Calculated properties

- KNa2TaO4 (space group I-42m): r2SCAN computed least direct gap with spin-orbit coupling 4.99 eV
- tetragonal Na₅YW₄O₁₆ (space group I4₁/a): r2SCAN computed least direct gap with spin-orbit coupling 5.04 eV
- CeAc2UO8 (space group P2/m): r2SCAN computed least direct gap with spin-orbit coupling 1.82 eV
- rhombohedral NbHTeSe (space group R3m): r2SCAN+rVV10 computed least direct gap with spin-orbit coupling 1.67 eV
- CaHf2WO8 (space group Cmmm): r2SCAN computed least direct gap with spin-orbit coupling 3.07 eV
- rhombohedral RbTlAg₂Cl₆ (space group R3): r2SCAN+rVV10 computed least direct gap with spin-orbit coupling 0.90 eV
- tetragonal C₂₄H₂₀O₄PRe (space group I4̄): r2SCAN+rVV10 computed least direct gap with spin-orbit coupling 4.18 eV
- trigonal Yb₃P₆O₆N₈ (space group P3̄): r2SCAN computed least direct gap with spin-orbit coupling 0.15 eV
- triclinic In₂SnS₅ (space group P1): r2SCAN+rVV10 computed least direct gap with spin-orbit coupling 1.78 eV
- monoclinic AcCoN₃ (space group C2/m): r2SCAN computed least direct gap with spin-orbit coupling 0.73 eV
- cubic Sr₂CaWO₆ (space group Fm3̄m): r2SCAN computed least direct gap with spin-orbit coupling 3.31 eV [lab value: Sr2CaWO6 (P21/c): optical gap 3.6 eV (at room temperature, from the onset of optical absorption)]
- triclinic TlAuI₂Br₆ (space group P1̄): r2SCAN+rVV10 computed least direct gap with spin-orbit coupling 0.85 eV
- orthorhombic Li₅NpN₄ (space group Immm): r2SCAN computed least direct gap with spin-orbit coupling 0.61 eV
- rhombohedral AcMgPbI (space group R3̄m): r2SCAN+rVV10 computed least direct gap with spin-orbit coupling 1.00 eV
- triclinic C₁₂H₁₁I₂N₂ORh (space group P1̄): r2SCAN+rVV10 computed least direct gap with spin-orbit coupling 1.91 eV
- rhombohedral NaBa₃PaO₆ (space group R3̄c): r2SCAN computed least direct gap with spin-orbit coupling 3.71 eV